First-principles data

formula, space group, system, method, remark, theoretical band gap [eV], measured
LiTiRhGe, F-43m, -, HSE06, -, 1.9, -
cinnabar (mercuric sulfide), -, -, HSE06, -, 2.5, band gap = 2.0 eV
RbCu3SSe, P3m1, on the lattice of CsCu3SSe, HSE03, -, 2.6, -
Ti3Pt2Si, P4/mmm, on the lattice of Ti3Pt2Ga, HSEsol, -, 0.0, -
V2Fe, P-3m1, at 5 GPa, r2SCAN-L, -, 0.0, -
Na6Ga2As3P, Cm, on the lattice of Na6Al2As3P, DSH, -, 1.8, -
CaBiAsO6, P312, "+1% biaxial strain in the (11-20) plane, other dimensions held", GLLB-SC, -, 3.6, -
Sr2SCl2, P-3m1, -, TASK, -, 5.5, -
HfNbInAl, P4mm, -, HSEsol, -, 0.0, -
HgMg3Te4, Amm2, -2% uniaxial strain along [001], AM05, -, 0.9, -
In3Ga2As5, R3m, -1.5% biaxial strain in the (0001) plane, HSE06, -, 0.5, -
NaLiTlSb, R3m, -, WC, doubtful: it relaxed to a cell whose proportions differ from the given one's by over 8%, 0.0, -
aluminum tetraoxycarbide (Al4CO4), I-4, -, evGW0@r2SCAN, -, 5.7, -
Ga3AlBP5, Imm2, on the lattice of Ga3AlBAs5, HISS, -, 2.0, -
ZrTi3Cu4, P4mm, on the lattice of ZrTi3Au4, HSE06, -, 0.0, -
Pb3SnTe4, C2/m, -, WC, -, 0.5, -